Task: estimate the DFT (PBEsol) result for A15 PtNb$_{3}$.
Answer: unit-cell parameter a 5.128 Å
When PtNb3 (Pm-3n) is measured, a = 5.155 Å.

Q: What does DFT (PBE) give for the (110) surface of CeS (Fm-3m) (22.1 Å film)?
A: The surface energy per unit area is 1.22 J/m2.

Task: estimate the DFT (PBE) result for TaTiSr$_{2}$O$_{6}$ (P4/mmm, #123).
Answer: mean density of states in a window of roughly ±0.4 eV centred on E$_{F}$ 0.205 states/eV per atom

Task: estimate the AM05 result for the AgSr$_{2}$O$_{4}$ (001) surface (I4/mmm, #139) (6.2-Å-thick slab) (remark: doubtful: the reference from which the result counts may be unsound).
Answer: surface energy per unit area 0.70 J/m2

Task: estimate the PBE0 result for SnRbCsBr$_{3}$I$_{3}$ (C2, #5) (remark: doubtful: it includes the strain energy of another functional's geometry).
Answer: E$_{mix}$ (ref. Cs$_{2}$SnBr$_{3}$I$_{3}$ and Rb$_{2}$SnBr$_{3}$I$_{3}$, both Fmm2) 0.749 meV atom⁻¹

Q: What does DFT (PBE) give for the (0001) surface of hexagonal Na3Bi (P63/mmc) (14.4 Å film)?
A: The E$_{vac}$ − E$_{VBM}$ is 2.80 eV.

Q: What does DFT (PBE) give for an aluminum atom occupying a silicon lattice site (next to 4 Ge) in ordered Si$_{0.5}$Ge$_{0.5}$ (Pm, #6) (1-in-16 replacement)?
A: The substitution energy E$_{sub}$ is 0.31 eV.

Q: What does DFT-LDA give for a neutral indium-on-antimony antisite (site 5 of 6) in Al$_{5}$In$_{2}$AsSb$_{6}$ (P1, #1) (vs. pure elements, 28 atoms/cell) (remark: doubtful: it includes the strain energy of another functional's geometry)?
A: The defect formation energy is 1.88 eV.